Simulation summary

| Compound | Space group | System | measured | Theory | Remark | Result |
|---|---|---|---|---|---|---|
| monoclinic PtBr3I | C2/m | - | - | PET-OMAD-S+D3(BJ) (machine-learned potential) | - | formation energy -0.53 eV atom⁻¹ |
| monoclinic Ga2S3 | Cc | - | Ga2S3 (γ, F-43m): static permittivity 7.5 (298 K, infrared reflectivity) | PBEsol | - | low-frequency dielectric constant 10.4 |
| L10 MnPd | - | - | - | r²SCAN | not the ground state | softest optical mode frequency at q = 0 (negative if unstable) 195.8 1/cm |
| WO2 | Fm-3m | -1% biaxial strain in the (001) plane | - | r²SCAN | - | softest optical mode frequency at q = 0 (negative if unstable) -224.0 1/cm |
| hexagonal InS | P63/mmc | - | InS (Pnnm): highest zone-centre phonon 317.6 cm⁻¹ (single crystal, 300 K, Raman scattering) | r2SCAN+D3(BJ) | without LO-TO splitting | ω_max(Γ) 296 1/cm |
| monoclinic CsNaCdO2 | C2/m | - | - | rev-vdW-DF2 | doubtful: it includes the strain energy of another functional's geometry | formation energy -1.29 eV atom⁻¹ |
| CuCd2As2O8 | P-1 | - | - | rev-vdW-DF2+U | - | largest atomic spin magnetic moment 0.695 μ_B |
| chalcopyrite CdGeP2 | - | -0.5% [001] uniaxial strain | - | r²SCAN | without LO-TO splitting | ω_max(Γ) 384 1/cm |
| CsK2Au3 | P4/mmm | - | - | LDA | doubtful: it includes the strain energy of another functional's geometry | formation energy -0.14 eV atom⁻¹ |
| trigonal NiTeSe | P3m1 | - | - | HISS | - | calculated band gap E_g 0.00 eV |
| trigonal EuInAlGe2 | P3m1 | - | - | PBEsol | doubtful | near-Fermi-level density of states (DOS, window half-width ≈ 0.2 eV) 0.774 states/eV per atom |
| tetragonal Au3Zn | P4/mmm | - | - | HSE06 | - | calculated band gap E_g 0.00 eV |
| Sr2AgAuO4 | C2/m | - | - | PBEsol | - | low-frequency dielectric constant 15.1 |
| NiAl | P6/mmm | - | - | PBEsol+DMFT | - | long-time d-shell moment in the paramagnet (maximum over sites) 0.051 μ_B; maximum short-time (τ = 0) d-shell moment 0.972 μ_B; quasiparticle mass renormalisation 1.170 |
| cubic LuAl | Pm-3m | - | - | optB86b-vdW | - | near-Fermi-level density of states (DOS, window half-width ≈ 0.2 eV) 0.411 states/eV per atom; average band velocity magnitude at E_F 6.371 10⁵ m/s |
| orthorhombic Sc2FeRuIn2 | Amm2 | +2.4% [100] uniaxial strain | - | PBEsol | - | volume 17.4 Å³/atom |